DFT results

Task: estimate the GGA-PBE result for Ga2YN3 (Cm, No. 8) (under an applied pressure of 7.5 GPa).
Answer: volume 13.3 Å³ per atom

Q: What does DFT-LDA give for a 2D sheet of MoSSe (remark: doubtful)?
A: The electron affinity is 4.51 eV.

Q: What does GGA-PBEsol give for ScBN2 (P4/mmm, No. 123)?
A: The elastic constant C13 is 140.2 GPa, the elastic constant C33 is 371.2 GPa and the elastic constant C44 is 113.8 GPa.

Q: What does GGA-PBEsol give for GaAlPAs (Pm, No. 6)?
A: The lattice constant a is 5.553 Å, the lattice constant b is 3.933 Å, the lattice constant c is 7.868 Å, the density is 3.916 g/cm³, the mean distance to the nearest neighbour is 2.383 Å and the β of the conventional cell is 90.00 °.

When HfO2 (P21/c) is measured, the volume is 11.53 Å³/atom (diffraction).
Q: What does r2SCAN meta-GGA give for rutile HfO2 (P42/mnm)?
A: The volume is 12.6 Å³ per atom.

Task: estimate the GGA-PBE result for Zn2CdMgO4 (P3m1, No. 156) (uniaxial [11-20] strain of +2%, laterally clamped).
Answer: mean electron effective mass 0.16 electron masses

Task: estimate the PET-MAD-S 1.6 (machine-learned potential) result for a 2D sheet of Ge2SSe (+1% in-plane biaxial strain) (remark: doubtful: it relaxed to a cell whose proportions differ from the given one's by over 8%).
Answer: energy relative to the unstrained cell 1.147 meV/atom and mean in-plane stress, positive in tension 0.418 N/m

Task: estimate the rev-vdW-DF2 result for W3TaS7Se (P3m1, No. 156).
Answer: density 7.697 g/cm³, mean distance to the nearest neighbour 2.442 Å, lattice constant a 3.224 Å, lattice constant c 24.83 Å and mean distance from the Ta site to its 6 nearest neighbours 2.455 Å

Task: estimate the GGA-PBEsol result for Sn2GeSiO8 (Cmmm, No. 65) (uniaxial [010] strain of +1.5%, laterally clamped) (remark: doubtful: the differences between the cells may be largely numerical noise or rounding).
Answer: mean electron effective mass 0.22 electron masses

Task: estimate the GGA-PBE result for SnIn3Cu2Au2 (Pmm2, No. 25) (+0.5% biaxial strain parallel to (001)).
Answer: lattice constant a 3.735 Å, lattice constant b 4.235 Å, lattice constant c 10.32 Å, density 10.01 g/cm³, mean distance to the nearest neighbour 2.742 Å and shortest distance from Cu to its first shell of neighbours 2.575 Å

Task: estimate the r2SCAN meta-GGA result for Zr4C3Si (P6_3/mmc, No. 194).
Answer: density 6.065 g/cm³, mean distance to the nearest neighbour 2.370 Å, lattice constant a 3.348 Å, lattice constant c 24.20 Å and mean distance from the Zr site to its first shell of neighbours 2.343 Å

Task: estimate the HSE06@PBE result for LuY2LaO6 (Pm, No. 6) ([001], [010] shear strain component = +4.5%).
Answer: calculated smallest direct gap 5.940 eV

Task: estimate the GW (G0W0@PBE) result for AlGa2P3 (P3m1, No. 156).
Answer: calculated band gap 2.22 eV

Task: estimate the HSE06 hybrid DFT result for AlGaCO (P6_3mc, No. 186).
Answer: calculated band gap 1.83 eV

Q: What does r2SCAN meta-GGA give for Sr2Pt2Cd (Immm) (+6.75% shear strain between [100] and [010])?
A: The density of states within about 0.2 eV of the Fermi level is 0.422 states/eV per atom, the energy relative to the unstrained cell is 13.22 meV/atom and the shear stress is 2.522 GPa.

Task: estimate the MACE-MPA-0 (machine-learned potential) result for ZnCdSe2 (P3m1) (+1.2% biaxial strain in the (0001) plane).
Answer: energy relative to the unstrained cell 2.097 meV/atom and mean in-plane stress, positive in tension 1.029 GPa